marcasite-type OsP2 [Pnnm]
functional: PBE
atomic volume: 15 A^3/atom
lab value: volume = 14.45 Å³/atom (120 K, diffraction)

ScInGeS [P3m1]
functional: LDA
atomic volume: 23 A^3/atom

Pb2HfZrO6 [P4/mmm], at 6 GPa
functional: MACE-MPA-0+D3(BJ) (machine-learned potential)
atomic volume: 14 A^3/atom

Sr2TiZrO6 [P4/mmm], at 4.5 GPa
functional: rigid-ion Morse (force field)
atomic volume: 13 A^3/atom

monoclinic MoW3O12 [Cm], uniaxial strain ε = +1.2% along [100]
functional: r²SCAN
atomic volume: 14 A^3/atom

monoclinic InSc7N8 [P2/m], -1.5% isotropic strain within the (001) plane
functional: PBE
atomic volume: 11 A^3/atom

monoclinic Sn2Ge2SeSTe2 [Pm], +3% isotropic strain within the (001) plane
functional: r2SCAN+rVV10
atomic volume: 28 A^3/atom

tetragonal Nb5TaTiN7 [I4mm]
functional: PET-MAD-S 1.6 (machine-learned potential)
atomic volume: 11 A^3/atom

orthorhombic Ni5Co3B4 [Amm2]
functional: PBE
atomic volume: 9 A^3/atom

cubic Hg2SrCa [Fm-3m]
functional: PBEsol
atomic volume: 28 A^3/atom

hexagonal Al3InC3 [P-6m2], uniaxial strain ε = +1% along [0001]
functional: PET-MAD-S 1.6 (machine-learned potential)
atomic volume: 14 A^3/atom

trigonal Al2Ru [P-3m1]
functional: rVV10
atomic volume: 15 A^3/atom

tetragonal GeBiSbSe4 [I-4m2]
functional: PBEsol
atomic volume: 26 A^3/atom

orthorhombic Ti2MgBaO6 [Amm2]
functional: PET-OMat-S+D3(BJ) (machine-learned potential)
atomic volume: 13 A^3/atom

rhombohedral AlMnY2O6 [R-3]
functional: PBE
atomic volume: 11 A^3/atom

tetragonal Mn4NdSmGe4 [P4/mmm]
functional: PBE
atomic volume: 18 A^3/atom

WO3 [P4/nmm], at 8 GPa
functional: MACE-MPA-0 (machine-learned potential)
atomic volume: 14 A^3/atom
lab value: WO3 (P4/nmm) at ambient pressure: volume = 13.83 Å³/atom (diffraction)

trigonal PtPdTe2 [P-3m1]
functional: SevenNet-0 (machine-learned potential)
atomic volume: 22 A^3/atom

Zr4ZnGeC2 [P-6m2]
functional: PBE
atomic volume: 17 A^3/atom

trigonal TaSi3C4 [P3m1], uniaxial strain ε = +3% along [11-20]
functional: PET-MAD-S 1.6 (machine-learned potential)
atomic volume: 11 A^3/atom

tetragonal Sn2Mn5ScC2 [I4/mmm]
functional: PBEsol
atomic volume: 14 A^3/atom

SnC [P63mc]
functional: PBEsol
atomic volume: 16 A^3/atom

triclinic NbTaAl2N4O2 [P1], uniaxial strain ε = -1.6% along [100]
functional: PET-OMat-S (machine-learned potential)
atomic volume: 16 A^3/atom

rock-salt TiC [Fm-3m], +3% isotropic strain within the (111) plane
functional: PET-OMat-S (machine-learned potential)
atomic volume: 11 A^3/atom
lab value: unstrained TiC (Fm-3m): volume = 10.13 Å³/atom (diffraction)

In5PAs2Sb2 [R3m]
functional: MACE-MPA-0 (machine-learned potential)
atomic volume: 31 A^3/atom

trigonal Zn3MgO4 [P3m1], +1% isotropic strain within the (0001) plane
functional: LDA
atomic volume: 12 A^3/atom

WReS4 [P21/m]
functional: r2SCAN+D3(BJ)
atomic volume: 18 A^3/atom

Au5Ga [R32], +1% biaxial strain in the (11-20) plane
functional: PBEsol
atomic volume: 17 A^3/atom

hexagonal TiSeTe [P-6m2], +3% isotropic strain within the (0001) plane
functional: rev-vdW-DF2
atomic volume: 25 A^3/atom

cubic Cr2V3C [P4132]
functional: PBE
atomic volume: 12 A^3/atom

cubic WSe3 [Pm-3m]
functional: GFN1-xTB (tight binding)
atomic volume: 29 A^3/atom

MgZnTe2 [P3m1], -1.6% biaxial strain in the (0001) plane
functional: CHGNet 0.3.0 (machine-learned potential)
atomic volume: 31 A^3/atom